According to HISS, SbAlF6 in R-3 has a calculated E_g (direct) of 6.692 eV. At the PBEsol+D3(BJ) level, Ga₃InN₄ in R3m shows a calculated E_g (direct) of 0.547 eV. In the lab, Ga3InN4 (alloy, P63mc) shows a band gap of 2.55 eV (film, 105 nm, 295 K, optical transmission). At the HSE06 level, PbSnO3 in Cmcm shows a calculated E_g (direct) of 3.388 eV. As measured, PbSnO3 (Fd-3m) has a band gap of 2.8 eV (powder, UV-vis diffuse reflectance). According to DD-RSH-CAM, Ba₃SrS₄ in R3̄m (on the lattice of SrPb3S4) has a calculated E_g (direct) of 3.536 eV. According to r2SCAN+SOC, AuMgCsTe₂ in Cmme has a calculated E_g (direct) of 2.538 eV. According to rVV10, S in Cmme (at 2 GPa) has a calculated E_g (direct) of 0.512 eV. According to HISS+SOC, Na₂GeBr₄ in Cmmm (on the lattice of Na2SnBr4) has a calculated E_g (direct) of 4.130 eV. According to HSE06, InCdPS in R3m has a calculated E_g (direct) of 1.569 eV. According to B3PW91, Zn₃Cd₂Te₅ in I4̄m2 (on the lattice of Mg2Zn3Te5) has a calculated E_g (direct) of 2.164 eV. Experimentally, Cd0.4Zn0.6Te (alloy, zincblende, F-43m) has an optical gap of 1.7 eV (film, direct, thermally evaporated, annealed at 400 C in Ar, UV-VIS-NIR spectroscopy). According to r2SCAN, SnPbY₂O₆ in R3̄ has a calculated E_g (direct) of 3.633 eV. According to HSE06, Ga₂CuLiSe₄ in I4̄2m has a calculated E_g (direct) of 1.604 eV. According to r2SCAN0, stannite-type SnZnCu₂S₄ (-1.5% uniaxial strain along [100]) has a calculated E_g (direct) of 2.012 eV. At the MN15-L level, Al₂InP₂Sb in Cm (+2.4% uniaxial strain along [100]) shows a calculated E_g (direct) of 1.243 eV. At the HSE06 level, In2ZrF6 in C2/m (+2% uniaxial strain along [100], other dimensions held) shows a calculated E_g (direct) of 3.976 eV. According to HSE06, Ga₂MgSe₂Te₂ in C2 has a calculated E_g (direct) of 2.366 eV. At the HSE06 level, hexagonal GaInO₃ (-0.8% biaxial strain in the (11-20) plane) shows a calculated E_g (direct) of 3.543 eV. Experimentally, unstrained GaInO3 (β-Ga2O3 type, C2/m) has a band gap of 3.3 eV (approximate).